compound, space group, case, theory, remark, result, experimental value
GdNbO4, C2/c, "Au substituting for Nb, 1 in 4", r2SCAN, -, calculated width of the largest electronic gap close to EF 1.743 eV; calculated gap between the highest occupied and lowest unoccupied levels 1.743 eV, "undoped GdNbO4 (monoclinic fergusonite, C2/c): band gap 4.93 eV (powder, UV-vis diffuse reflectance)"
In4SiS4, No. 9, "iodine atom occupying a sulfur lattice site (I_{S}) (site 3 of 4), 1-in-16 replacement", r2SCAN, -, calculated width of the largest electronic gap close to EF 0.563 eV; calculated gap between the highest occupied and lowest unoccupied levels 0.000 eV, -
Cs2BaThS4, No. 10, "arsenic atom occupying a sulfur lattice site (As_{S}) (next to 1 Th), 12.5% As-doped", HSE06, doubtful, calculated width of the largest electronic gap close to EF 1.105 eV, -
SiN2, No. 205, "ruthenium atom occupying a silicon lattice site (Ru_{Si}), 6.25% Ru-doped", LAK, -, calculated width of the largest electronic gap close to EF 3.208 eV; calculated gap between the highest occupied and lowest unoccupied levels 0.000 eV, -
thortveitite-type scandium disilicate, -, "lutetium atom occupying a scandium lattice site (Lu_{Sc}), 1-in-6 replacement", r2SCAN, -, calculated width of the largest electronic gap close to EF 5.019 eV; calculated gap between the highest occupied and lowest unoccupied levels 5.019 eV, -
Na6Ca3Ge3Se2Br16, No. 1, mid pair, r2SCAN0, -, calculated width of the largest electronic gap close to EF 3.310 eV; calculated gap between the highest occupied and lowest unoccupied levels 3.310 eV, -
MgSnGe2O7, No. 5, "sulfur atom occupying an oxygen lattice site (S_{O}) (site 3 of 4), 7.14% S-doped", AM05, doubtful: the cell's symmetry or starting geometry may have kept it from a lower structure, calculated width of the largest electronic gap close to EF 2.143 eV; calculated gap between the highest occupied and lowest unoccupied levels 2.143 eV, -
bridgmanite (magnesium metasilicate), No. 62, "hydrogen atom occupying an oxygen lattice site (H_{O}) (4-fold site), 1-in-24 replacement", GW (G0W0@r2SCAN), -, calculated width of the largest electronic gap close to EF 4.887 eV; calculated gap between the highest occupied and lowest unoccupied levels 2.696 eV, "undoped MgSiO3 (enstatite, Pbca): band gap 8.8 eV (300 K, normal-incidence specular reflectance)"
Au4FBr3, No. 35, -, rev-vdW-DF2, -, calculated width of the largest electronic gap close to EF 0.954 eV; calculated gap between the highest occupied and lowest unoccupied levels 0.954 eV, -
Ba3FeO4, No. 167, "copper atom occupying an iron lattice site (Cu_{Fe}), 1-in-4 replacement", HSE06, doubtful, calculated width of the largest electronic gap close to EF 1.623 eV, -
BaO6Br2, No. 15, -, DD-RSH-CAM, -, calculated width of the largest electronic gap close to EF 8.681 eV; calculated gap between the highest occupied and lowest unoccupied levels 8.681 eV, -
TiSi2C3, No. 8, "neutral native carbon interstitial (C_{i}), 48-atom supercell", GW (G0W0@HSE06), -, calculated width of the largest electronic gap close to EF 1.876 eV; calculated gap between the highest occupied and lowest unoccupied levels 1.876 eV, -
InAl3P3As, No. 25, "neutral native arsenic interstitial (As_{i}), 32-atom supercell", PBEsol+D3(BJ), -, calculated width of the largest electronic gap close to EF 0.415 eV; calculated gap between the highest occupied and lowest unoccupied levels 0.000 eV, -
InAlPSb, No. 156, "bismuth atom occupying an antimony lattice site (Bi_{Sb}) (next to 1 Al and 3 In), 1-in-18 replacement", HSE06, -, calculated width of the largest electronic gap close to EF 0.473 eV; calculated gap between the highest occupied and lowest unoccupied levels 0.473 eV, -
PbSn3Te4, Cmmm, "Cu substituting for Sn (site 1 of 2), 1 in 12", HSE06, -, calculated width of the largest electronic gap close to EF 0.268 eV; calculated gap between the highest occupied and lowest unoccupied levels 0.000 eV, -
LaY2AlO6, No. 31, -, RS-DDH, -, calculated width of the largest electronic gap close to EF 5.928 eV; calculated gap between the highest occupied and lowest unoccupied levels 5.928 eV, -
cadmium germanium nitride (CdGeN2), No. 122, "zinc atom occupying a cadmium lattice site (Zn_{Cd}), 1-in-10 replacement", LDA, -, calculated width of the largest electronic gap close to EF 0.953 eV; calculated gap between the highest occupied and lowest unoccupied levels 0.953 eV, -
CuZnP2O7, No. 5, -, r2SCANh, doubtful, calculated width of the largest electronic gap close to EF 2.703 eV, -
Ba3Y4O9, No. 146, -, DD-RSH-CAM, -, calculated width of the largest electronic gap close to EF 6.251 eV; calculated gap between the highest occupied and lowest unoccupied levels 6.251 eV, "band gap 5.59 eV (powder, diffuse reflectance)"
beta-arsenic telluride, -, "rhodium atom occupying an arsenic lattice site (Rh_{As}), 1-in-14 replacement", HSE06+D3(BJ), -, calculated width of the largest electronic gap close to EF 0.259 eV; calculated gap between the highest occupied and lowest unoccupied levels 0.259 eV, undoped As2Te3 (C2/m): band gap 1.0 eV (298 K)
MgTl2SnS4, No. 121, -, HSE06, -, calculated width of the largest electronic gap close to EF 1.490 eV; calculated gap between the highest occupied and lowest unoccupied levels 1.490 eV, -
MgO, Fm-3m, "Ca substituting for Mg, 1 in 27", r2SCAN, -, calculated width of the largest electronic gap close to EF 5.598 eV; calculated gap between the highest occupied and lowest unoccupied levels 5.598 eV, undoped MgO (Fm-3m): band gap 7.8 eV (direct)
HfZr2SSe5, P3m1, -, r2SCAN+D3(BJ), -, calculated width of the largest electronic gap close to EF 0.685 eV; calculated gap between the highest occupied and lowest unoccupied levels 0.685 eV, -
InGaPAs, P2, "neutral P vacancy (site 1 of 2), 24-atom cell", HSE06, "doubtful: the run may have ended in a false, metastable or unconverged electronic or spin state", calculated width of the largest electronic gap close to EF 0.668 eV; calculated gap between the highest occupied and lowest unoccupied levels 0.000 eV; total magnetization of the cell 0.000 μ_B; largest on-site spin moment 0.000 μ_B, -